{"formula": "K2Hg2CdS4", "sg": "Pbcn", "xc": "r2SCAN+rVV10", "formation energy from the elements [eV/atom]": -0.83}
{"formula": "palladium tin oxide PdSn2O6", "sg": "P4_2/mnm", "xc": "r2SCAN meta-GGA", "bulk elastic modulus [GPa]": 212}
{"formula": "TeSe2", "sg": "C2", "xc": "r2SCAN+rVV10", "V/N [Å³ per atom]": 28.8}
{"formula": "intermetallic Hg2Sn", "sg": "P-3m1", "xc": "r2SCAN+rVV10", "formation energy from the elements [eV/atom]": 0.10}
{"formula": "magnesium gallium tin arsenide MgGa2SnAs4", "sg": "I-42m", "xc": "r2SCAN+rVV10", "mass density [g/cm³]": 4.87, "energy above the convex hull of competing phases [meV per atom]": 24, "cohesive energy (E_coh) [eV/atom]": 3.35}
{"formula": "thorium iron cobalt silicide ThFeCoSi2", "sg": "I-4m2", "xc": "r2SCAN meta-GGA", "intrinsic resistivity at 300 K [uOhm cm]": 14.8}
{"formula": "α-La2W2O9", "xc": "r2SCAN meta-GGA", "mass density [g/cm³]": 7.47, "energy above the convex hull of competing phases [meV per atom]": -24, "cohesive energy (E_coh) [eV/atom]": 6.83}
{"formula": "Bi5Pd2Ge3Sb5O30", "sg": "P312", "case": "gap: HSE06, wavelength: 193, period: 100, width: 30, height: 200", "xc": "r2SCAN+rVV10 with the gap of HSE06, with independent particles", "thin-film refractive index (n) at λ = 193 nm": 2.24, "film extinction coefficient at 193 nm": 1.19}
{"formula": "PbSn2GeTe4", "sg": "Cm", "case": "temperature: 600, carriers: electrons, doping: 19", "xc": "AMSET, without screening, in r2SCAN with spin-orbit coupling", "n-type carrier mobility at 600 K computed with AMSET [cm² V⁻¹ s⁻¹]": 172, "Seebeck coefficient calculated with AMSET at 600 K and an electron concentration of 10¹⁹ cm⁻³ [uV/K]": -277, "AMSET-calculated power factor (PF) at 600 K, maximised over electron concentration [μW/(cm K²)]": 31.4}
{"formula": "strontium tin antimonide SrSnSb2", "sg": "I-42d", "case": "temperature: 300, bands: hse06, doping: 20", "xc": "Boltzmann transport at a constant relaxation time (r2SCAN's bands fitted to HSE06's, with spin-orbit coupling)", "thermopower at 300 K for electron doping of 10²⁰ cm⁻³ within the constant scattering time approximation [uV/K]": -121, "inertial (conductivity) effective mass at 300 K with 10²⁰ electrons/cm³ [m₀]": 0.53, "Fermi surface complexity factor at 300 K for an electron concentration of 10²⁰ cm⁻³": 2.5, "doping-optimized n-type power factor at 300 K for a 10 fs scattering time [μW/(cm K²)]": 7.9, "best-axis power factor S²σ at optimal electron doping at 300 K for a relaxation time of 10 fs [μW/(cm K²)]": 7.9, "n-type power factor anisotropy at 300 K (best-axis peak over worst-axis value at the same doping)": 1.0}
{"formula": "yttrium nitride Y8N7", "sg": "Fm-3m", "xc": "r2SCAN meta-GGA", "electrical resistivity due to phonon scattering at 300 K in the direction of highest conductivity, calculated with r²SCAN [uOhm cm]": 27.77, "resistivity anisotropy ρ_max/ρ_min (r2SCAN)": 1.00, "phonon contribution to the electrical resistivity at 77 K (Ziman formula) [uOhm cm]": 1.55, "temperature coefficient of resistivity (TCR) due to electron-phonon scattering at 300 K, calculated with r2SCAN [% per K]": 0.462, "Drude relaxation time at 300 K (r2SCAN) [fs]": 21.2, "r2SCAN plasma frequency [eV]": 2.88}
{"formula": "Ta7O16(BO3)", "sg": "Pm", "xc": "r2SCAN meta-GGA", "shear modulus [GPa]": 72, "Young's modulus [GPa]": 187}
{"formula": "Os8Al4Ge3Si6", "sg": "C2/c", "case": "temperature: 300", "xc": "Boltzmann equation in PET-MAD, on a structure that the potential relaxed and DFT didn't", "directionally averaged lattice contribution to the thermal conductivity at 300 K (MLFF + BTE) [W/(m K)]": 2.22, "κL along the highest-κL direction (BTE, MLIP, 300 K) [W/(m K)]": 2.48, "min. principal κL (300 K, BTE, MLIP) [W/(m K)]": 1.99, "max/min LTC anisotropy at 300 K (MLIP-BTE)": 1.25, "κL,avg (300 K, isotopically pure, BTE, MLIP) [W/(m K)]": 2.23, "average fractional linewidth Γ/ω at T = 300 K from the phonon BTE with an ML potential [%]": 2.27}
{"formula": "InGeSiAs", "sg": "Pmn2_1", "xc": "a fit to the RPA's screening (on r2SCAN's bands)", "inverse screening length μ [Å⁻¹]": 1.18}
{"formula": "TeSeO4", "sg": "P2_1", "xc": "DD-r2SCANH with spin-orbit coupling", "DD-r²SCANH direct–fundamental gap difference Eg,dir − Eg [eV]": 0.21}
{"formula": "indium tungsten oxide InWO4", "sg": "C2/m", "xc": "DFT (PBEsol)", "shear modulus [GPa]": 85, "Young's modulus [GPa]": 223}
{"formula": "CdAs2", "sg": "I4122", "xc": "an optimally tuned hybrid (PBE-based)", "tuned short-range exact-exchange mixing parameter [%]": 22.4, "spread Ω of the Wannier function used in the optimal tuning [Å²]": 4.36}
{"formula": "scandium beryllium silicide Sc2BeSi3", "sg": "P6/mmm", "case": "spin-orbit: if heavy", "xc": "phonons alone in r2SCAN, at 300 K", "phonon-limited electrical resistivity at 300 K [uOhm cm]": 20.53, "conduction-electron mean free path at 300 K calculated with r2SCAN plus any correction for spin-orbit interaction [nm]": 16.8}
{"formula": "TiNbRu2", "sg": "Fm-3m", "xc": "PBEsol with the coupling to phonons", "linear specific heat coefficient [mJ/(mol K²)]": 23.22}
{"formula": "stibioclaudetite (SbAsO3)", "sg": "P2_1/c", "xc": "r2SCAN+rVV10", "V/N [Å³ per atom]": 15.9, "observed": "volume 16.22 Å³/atom (diffraction)"}
{"formula": "ordered Sn0.5Ge0.5Te", "sg": "P2/m", "xc": "strained cells' levels (r2SCAN, without spin-orbit coupling)", "electron DP constant [eV]": 2.3}
{"formula": "(211) MgPo surface", "sg": "F-43m", "xc": "r2SCAN+rVV10", "surface formation energy [J m⁻²]": 0.51}
{"formula": "YTe3", "sg": "P21/m", "xc": "r2SCAN+rVV10", "majority-minus-minority spin polarisation of the current [%]": 0.00, "RMS Fermi velocity vF,rms [10⁵ m/s]": 4.31, "lowest plasma frequency ωp along any direction [eV]": 0.99, "ρ0λ [10⁻¹⁶ Ω m²]": 32.4, "resistivity × electron MFP, best axis [10⁻¹⁶ Ω m²]": 13.5, "ρ0λ along the worst transport axis [10⁻¹⁶ Ω m²]": 185.8}
{"formula": "(111) CsRbGeCl6 surface", "sg": "F-43m", "xc": "r2SCAN+rVV10", "surface formation energy [J m⁻²]": 0.17}